compound; space group; case; theory; calculated smallest direct gap [eV]; experiment
Cd2Zn2Se3Te; Pmm2, No. 25; -; HSE06@PBE; 1.140; -
GeSiC2; P3m1; -; HSE06@PBE; 4.149; -
InGaS3; C2/m, No. 12; -2% biaxial strain in the (100) plane; PBE0@PBE; 2.577; unstrained InGaS3 (P61): band gap 2.73 eV (imaging spectroscopic ellipsometry)
β-SbO2; C2/c; -1.5% uniaxial strain along [100]; AM05; 2.347; unstrained SbO2 (Pna21): band gap 3.26 eV (powder, UV-vis absorption at room temperature)
ScInO3; R-3; -0.5% biaxial strain in the (0001) plane; DFT-HSE06; 4.666; -
Mg2GeO2Se2; Cm, No. 8; -4.5% uniaxial strain along [010]; HSE06@PBE; 1.476; -
Bi3SbTe6; -; 2D sheet; HSE06@PBE; 1.564; -
InAlO3; R3, No. 146; -; HSE06@PBE; 4.103; -
CdZnSe2; P3m1, No. 156; +1% uniaxial strain along [0001]; PBE0@PBE; 2.281; unstrained CdZnSe2 (alloy, F-43m): band gap 2.1 eV (experimental value quoted from Adachi's 2009 compilation)
HgZnS2; Cm, No. 8; +1.5% biaxial strain in the (010) plane; PBE0@PBE; 1.984; -
CdZn3S2Te2; Cmm2; -; DFT-PBEsol; 0.650; -
Li2PdO2; Immm; -; DFT-PBE; 1.835; -
Mn2BiCl; P3m1, No. 156; -; AM05; 0.188; -
In2PBr; -; sheet; HSE06@PBE; 1.448; -
PI3; P63; -; rev-vdW-DF2; 1.798; -
Hf3ZrO8; P-42m, No. 111; -; revTPSS; 4.558; -
YLu3Ni4Sb4; P-43m, No. 215; at 6 GPa; DFT-r2SCAN; 0.354; -
Pb4CdSnTe6; P-3m1, No. 164; -; DFT-PBE; 0.659; -
α-LiAlO2; R-3m; +2% biaxial strain in the (0001) plane; PBE+D3(BJ); 6.022; -
α-quartz GeO2; P3_221, No. 154; -; PBE0@PBE; 5.911; band gap 6.6 eV (hexagonal, quartz type)
LaCuOS; P4/nmm; -1.5% uniaxial strain along [110]; HSEsol; 2.800; unstrained LaCuOS (P4/nmm): band gap 3.1 eV (298 K)
AlB2As3; Amm2, No. 38; -; HSEsol; 1.285; -
Sr2HfPbO6; P4/mmm, No. 123; on the lattice of Sr2HfTiO6; TPSS; 2.697; -
Sb2SSe2; P3m1, No. 156; at 3 GPa; r2SCAN+rVV10; 0.407; Sb2SSe2 (alloy, Pnma): band gap 1.25 eV (nanostructure, optical absorption)